We ran r2SCAN meta-GGA on tetragonal ZrNiGe in P4/nmm and found that its ΔH$_{f}$ is -0.79 eV per atom.
We ran HSE06 hybrid DFT on BeO2 in Pa-3 and found that its ΔH$_{f}$ is -1.44 eV per atom.
When monoclinic AlIn$_{3}$AsSb$_{3}$ in Cm is calculated with DFT (PBEsol), the ΔH$_{f}$ is -0.12 eV per atom.
We ran MACE-MPA-0 (machine-learned potential) on tetragonal Ta$_{2}$Ti$_{5}$WMo$_{4}$ in I4/mmm and found that its ΔH$_{f}$ is -0.05 eV per atom.
We ran SOGGA on tetragonal BaZn$_{2}$Bi$_{2}$ in I4/mmm (remark: doubtful: it includes the strain energy of another functional's geometry) and found that its ΔH$_{f}$ is -0.39 eV per atom.
When tetragonal Ru$_{5}$Pt$_{4}$ in I4/mmm is calculated with optB88-vdW (remark: doubtful: it includes the strain energy of another functional's geometry), the ΔH$_{f}$ is 0.00 eV per atom.
When orthorhombic Ta$_{2}$VRu$_{5}$ in Pbam is calculated with PET-OMat-S (machine-learned potential), the ΔH$_{f}$ is -0.31 eV per atom.
When rhombohedral NiCuAl$_{2}$ in R3m is calculated with r2SCAN meta-GGA, the ΔH$_{f}$ is -0.10 eV per atom.
When orthorhombic Zr$_{3}$TiSe$_{4}$ in Fdd2 is calculated with r2SCAN meta-GGA, the ΔH$_{f}$ is -1.38 eV per atom.
When Sc4SbS4 in C2/m is calculated with PET-OMat-S (machine-learned potential), the ΔH$_{f}$ is -1.67 eV per atom.
We ran DFT (PBEsol) on triclinic Cd$_{2}$SiGeP$_{3}$As in P1 and found that its ΔH$_{f}$ is -0.12 eV per atom.
When tetragonal AgHg$_{2}$AlSe$_{4}$ in I$\bar{4}$2m is calculated with r2SCAN meta-GGA, the ΔH$_{f}$ is -0.49 eV per atom.
When CaMgP2Se6 in R3 is calculated with MACE-MPA-0+D3(BJ) (machine-learned potential), the ΔH$_{f}$ is -0.77 eV per atom.
We ran r2SCAN meta-GGA on Be2CdSe3 in Cc and found that its ΔH$_{f}$ is -0.83 eV per atom.
We ran DFT (PBEsol) on monoclinic NiAu$_{5}$In$_{4}$ in C2/m and found that its ΔH$_{f}$ is -0.16 eV per atom.
We ran DFT (PBEsol) on hexagonal Sr$_{2}$Au$_{3}$Ga$_{6}$ in P$\bar{6}$2m and found that its ΔH$_{f}$ is -0.52 eV per atom.
When monoclinic IrIn in C2/m is calculated with PET-MAD-S 1.6 (machine-learned potential), the ΔH$_{f}$ is -0.08 eV per atom.
When orthorhombic CsFeF$_{4}$ in Pbcm is calculated with r2SCAN meta-GGA (remark: not the ground state; doubtful: it includes the strain energy of another functional's geometry), the ΔH$_{f}$ is -2.81 eV per atom.
When hexagonal Gd2O2S in P-3m1 is calculated with r2SCAN meta-GGA, the ΔH$_{f}$ is -3.43 eV per atom. Experimentally, it has a formation enthalpy of -1744 kJ/mol (powder, average of compiled experimental values).
When monoclinic NiC$_{2}$N$_{2}$SeS in Cm is calculated with r²SCAN+rVV10, the ΔH$_{f}$ is 0.11 eV per atom.
We ran PET-OMat-S (machine-learned potential) on a sheet of Zr2TaTe6 in C2/m (1 layer) (remark: doubtful: it includes the strain energy of another functional's geometry) and found that its ΔH$_{f}$ is -0.70 eV per atom.
When NaSr4B3N6 in Im-3m is calculated with HSE06 hybrid DFT, the ΔH$_{f}$ is -1.09 eV per atom.
When monoclinic Bi$_{2}$Se$_{3}$O$_{10}$ in C2/c is calculated with TPSS (remark: doubtful: it includes the strain energy of another functional's geometry), the ΔH$_{f}$ is -0.92 eV per atom.
When monoclinic PtSeTe in P2$_{1}$/m is calculated with DFT (PBEsol), the ΔH$_{f}$ is -0.40 eV per atom.
We ran r²SCAN+D3(BJ) on SiO2 in P21/c (remark: doubtful: it includes the strain energy of another functional's geometry) and found that its ΔH$_{f}$ is -3.03 eV per atom. When SiO2 (α-quartz, P3121) is measured, the formation enthalpy is -217 kcal/mol (298 K).
When monoclinic Ba$_{2}$VSeS$_{3}$ in P2$_{1}$ is calculated with DFT (PBEsol), the ΔH$_{f}$ is -1.58 eV per atom.
When monoclinic K$_{2}$CdSbH in P2$_{1}$/m is calculated with DFT (PBEsol), the ΔH$_{f}$ is -0.33 eV per atom.
We ran PET-OMat-S (machine-learned potential) on BaBi3 in Pm-3m and found that its ΔH$_{f}$ is -0.41 eV per atom.
We ran r²SCAN+D3(BJ)-ATM on orthorhombic ScPd in Cmcm and found that its ΔH$_{f}$ is -0.89 eV per atom. In the lab, ScPd (Pm-3m) shows a formation enthalpy of -178 kJ/mol, or -0.925 eV per atom (give or take 0.023, by direct synthesis calorimetry).
When Cs3RbMg4P4 in I4mm is calculated with r2SCAN meta-GGA, the ΔH$_{f}$ is -0.78 eV per atom.
We ran DFT (PBEsol) on triclinic Al$_{3}$Sc$_{6}$InGa$_{2}$N$_{12}$ in P$\bar{1}$ and found that its ΔH$_{f}$ is -1.33 eV per atom.
We ran vdW-DF-cx on hexagonal InGaS$_{2}$ in P6$_{3}$mc (remark: doubtful: it includes the strain energy of another functional's geometry) and found that its ΔH$_{f}$ is -0.67 eV per atom.